Formula & Symmetry & Case & Method & Average volume per atom [Å3/atom] & expt. \\
\hline
SnGeSSe & R3m & +1.5% biaxial strain in the (0001) plane & DFT (PBEsol) & 23.0 & - \\
2H-Si & - & - & WC & 20.0 & Si (Fd-3m): volume 20.02 Å³/atom (298 K, diffraction) \\